First-principles data

| crystal | symmetry | case | theory | remark | result | experiment |
|---|---|---|---|---|---|---|
| Ga₃AlAs₃Sb | Pmm2 | - | DFT (LDA) | - | formation enthalpy -0.3 eV atom⁻¹ | - |
| ordered AlP₀.₆As₀.₄ | R3m | - | DFT (PBE) | - | formation enthalpy -0.6 eV atom⁻¹ | - |
| PbCdTe₂ | Cm | - | HSE06@PBE | - | calculated lowest direct band-gap energy E_dir 1.471 eV | - |
| MgZn2In2O6 | R3m | +1.6% biaxial strain in the (0001) plane | TPSS | doubtful | m_h* (harmonic average over directions) 1.601 mₑ | - |
| perovskite BaZrS3 | Pnma | - | DFT (PBE) | - | m_h* (harmonic average over directions) 0.362 mₑ | - |
| CoPdNi₂ | C2/m | +1% uniaxial strain along [100] | EAM (force field) | - | volume per atom 12 Å^3/atom | - |
| Tl3AsS3 | R3m | +4.5% shear strain between [0001] and [11-20] | WC | - | calculated electronic band gap 0.6 eV | - |
| HfSTe | - | 2D sheet | DFT (PBE) | doubtful | EA 5.2 eV | - |
| 2H delafossite copper indium oxide | - | - | revPBE+D3(BJ) | - | volume per atom 14 Å^3/atom | CuInO2 (R-3m): volume = 13.60 Å³/atom (diffraction) |
| Hg₃S₂Te | P3m1 | - | DFT (PBE) | - | bulk modulus B 42 GPa | - |
| Hf₄Ti₂CN₅ | P3̄m1 | - | DFT (r2SCAN) | - | mean density of states in a window of roughly ±0.4 eV centred on E_F 0.274 states/eV per atom | - |
| alpha-aluminum | - | - | DFT (r2SCAN) | - | mean density of states in a window of roughly ±0.2 eV centred on E_F 0.348 states/eV per atom; average v_F 15.40 10⁵ m/s; G_VRH 45.91 GPa; Hill Young's modulus E_H 118.3 GPa; energy with respect to the hexagonal close-packed structure -42.08 meV per atom; VRH Poisson's ratio 0.289 | shear modulus = 25 GPa (fcc, 298 K), Young's modulus = 69 GPa (293 K), Poisson's ratio = 0.35 (293 K) |
| Hf₂Sn₂S₇Te | Cm | at 4 GPa | DFT (r2SCAN) | - | volume per atom 23 Å^3/atom | - |
| Ga₂AlAs₃ | Imm2 | +1% uniaxial strain along [010] | DFT (PBEsol) | - | longest As–neighbour distance in the first coordination sphere 2.474 Å; average strain perpendicular to the loading direction -0.244 % | - |
| Hf2V3N5 | R-3m | +1.6% biaxial strain in the (0001) plane, other dimensions held | DFT (PBEsol) | - | mean nearest-neighbor separation 2.138 Å; minimum first-shell coordination distance d_min of N 2.096 Å; longest N–neighbour distance in the first coordination sphere 2.235 Å | - |
| Cd₆S₅Te | P3m1 | - | Stillinger-Weber (force field) | without LO-TO splitting | highest phonon wavenumber at q = 0 (without LO–TO splitting) 374 cm^-1 | - |